Calculated properties

| Formula | Space group | System | Functional | Remark | Result | measured |
|---|---|---|---|---|---|---|
| (11-20) ordered AlP<sub>0.5</sub>Sb<sub>0.5</sub> surface | R3m, #160 | 6.2 Å film | PBEsol | - | mean NN distance 2.425 Å; height difference between the highest and lowest nuclei in the film 4.915 Å; shortest nearest-neighbor distance 2.325 Å | - |
| (001) rock-salt aluminium arsenide surface | Fm-3m, #225 | 10.5 Å film | MS2 | doubtful: it includes the strain energy of another functional's geometry | E<sub>surf</sub> 0.47 J/m^2 | - |
| Al3GaPAs2Sb | Cm | - | MACE-MPA-0 (machine-learned potential) | - | average volume per atom 24.0 Å³ per atom | - |
| perovskite caesium cadmium fluoride | - | - | PW91 | - | computed E<sub>gap</sub> 3.32 eV | - |
| (111) bcc elemental iron surface | - | 6.6 Å film | PBE | doubtful | density of electronic states g(E) within roughly 0.2 eV on either side of the Fermi level 1.165 states/eV per atom; spin polarization near E<sub>F</sub> -15.27 % | - |
| ordered In<sub>0.2</sub>Al<sub>0.8</sub>Sb | Cm, #8 | - | PBEsol | - | computed E<sub>gap</sub> 0.80 eV | - |
| BiSb<sub>3</sub>Te<sub>6</sub> | Cm, #8 | neutral vacant Te site (site 1 of 6), 30-atom cell | PBE+D3(BJ) | - | average displacement of first-nearest-neighbor atoms away from the defect site -0.148 Å; max. displacement of host atoms 0.182 Å | - |
| Ba<sub>2</sub>Ag<sub>2</sub>CS | P-6m2, #187 | neutral vacant Ba site, 24-atom cell, from the pure elements | MACE-MPA-0 (machine-learned potential) | - | ΔE<sub>f</sub> 1.42 eV | - |
| Mo4S7Se | P3m1 | - | PBE+D3(BJ) | - | formation energy from the elements -0.96 eV atom⁻¹ | - |
| Cd<sub>2</sub>HgS<sub>2</sub>Te | P3m1, #156 | - | Stillinger-Weber (force field) | - | average volume per atom 27.5 Å³ per atom | - |
| ordered W<sub>0.5</sub>Mo<sub>0.5</sub>N | P6<sub>3</sub>/mmc, #194 | neutral Mo on the W site, 32-atom cell | PBE | - | average displacement of first-nearest-neighbor atoms away from the defect site 0.007 Å; max. displacement of host atoms 0.010 Å | - |
| (010) GeSi<sub>2</sub>N<sub>4</sub> surface | P2<sub>1</sub>/m, #11 | 7.4 Å film | HSE06@PBE | - | ionization potential 6.73 eV | - |
| ordered Hf<sub>0.5</sub>Zr<sub>0.5</sub>N | P4/mmm, #123 | - | LDA | doubtful: it includes the strain energy of another functional's geometry | ΔH<sub>mix</sub> relative to HfN (Fm-3m) and ZrN (Fm-3m) 1.421 meV atom⁻¹ | - |
| tungsten gallium sulfide W<sub>4</sub>GaS<sub>8</sub> | F-43m, #216 | (001) face, 14.7 Å film | PBE | - | work function φ 4.64 eV | - |
| indium gallium aluminum phosphide InGa<sub>3</sub>AlP<sub>5</sub> | R3m, #160 | - | PBEsol | - | hole effective mass (harmonic mean over directions) 0.279 m_0; Hill-averaged shear modulus G<sub>H</sub> 45.48 GPa; Hill Young's modulus E<sub>H</sub> 114.8 GPa; elastic stiffness coefficient c<sub>11</sub> 148.5 GPa; elastic stiffness coefficient c<sub>12</sub> 49.08 GPa | - |
| Sb2Te3 | R-3m | sheet, 1 layer | r2SCAN | - | ionization potential 4.99 eV | - |
| Nb<sub>2</sub>CN | Pm, #6 | P on the C site (site 1 of 3), 1 in 6 | PBEsol | - | substitutional energy 1.51 eV | - |
| PbSnSTe | R3m | - | PBEsol | - | average volume per atom 28.0 Å³ per atom | - |
| boron nitride | P-6m2, #187 | ultrathin sheet, 1 layer | PBE | - | computed smallest valence-to-conduction band gap at the same k-point 4.673 eV | BN (hexagonal (layered), P63/mmc): smallest direct gap = 6.42 eV (film, 300 K, photocurrent excitation spectroscopy) |
| manganese bismuth selenide MnBi<sub>2</sub>Se<sub>4</sub> | P-1, #2 | Sb on the Bi site (7-fold site), 1 in 8 | r2SCAN | not the ground state | total spin magnetic moment of the cell 20 μB; maximum atom-resolved spin moment 4.419 μB | - |
| GeSb<sub>2</sub>Se<sub>2</sub>Te<sub>2</sub> | - | As on the Te site (site 1 of 2) in a sheet, 1 in 8 | LDA | doubtful: it includes the strain energy of another functional's geometry | substitutional energy 0.53 eV | - |
| Si2SnGe | P31m | - | PBEsol | - | computed E<sub>gap</sub> 0.20 eV | - |
| (110) Cs<sub>2</sub>PtH<sub>3</sub>F<sub>3</sub> surface | Fmm2, #42 | 6.2 Å film | HSE06 | - | computed smallest valence-to-conduction band gap at the same k-point 4.079 eV | - |
| 1T'-TaTe2 | C2/m | (010) surface, 3.6 Å film | PBEsol | - | E<sub>surf</sub> 0.62 J/m^2 | - |
| TiNiSi2 | Pmn21 | (100) surface, 3.8 Å film | r2SCAN | doubtful: it includes the strain energy of another functional's geometry | E<sub>surf</sub> 1.58 J/m^2 | - |
| iron platinum silicide FePtSi<sub>2</sub> | P2<sub>1</sub>, #4 | (001) face, 14.0 Å film | PBEsol | doubtful | work function φ 4.96 eV | - |
| GeBiSbTe4 | R3m | sheet, 1 layer | LDA | - | ionization potential 5.15 eV | - |
| C54-titanium disilicide | - | neutral vacant Si site, 36-atom cell, Si-rich | PBE | - | ΔE<sub>f</sub> 2.46 eV | - |
| magnesium zinc mercury telluride MgZn<sub>2</sub>HgTe<sub>4</sub> | I-42m, #121 | - | PBE | - | computed E<sub>gap</sub> 1.01 eV | - |
| wurtzite carborundum | - | neutral vacant Si site, 36-atom cell | r2SCAN | - | maximum atom-resolved spin moment 0.366 μB | - |
| (100) intermetallic Au<sub>3</sub>CuSn<sub>4</sub> surface | C2/m, #12 | 16.1 Å film | LDA | doubtful | density of electronic states g(E) within roughly 0.2 eV on either side of the Fermi level 0.435 states/eV per atom | - |
| BaSeS | Cc | (010) surface, 4.8 Å film | PBEsol | - | E<sub>surf</sub> 0.42 J/m^2 | - |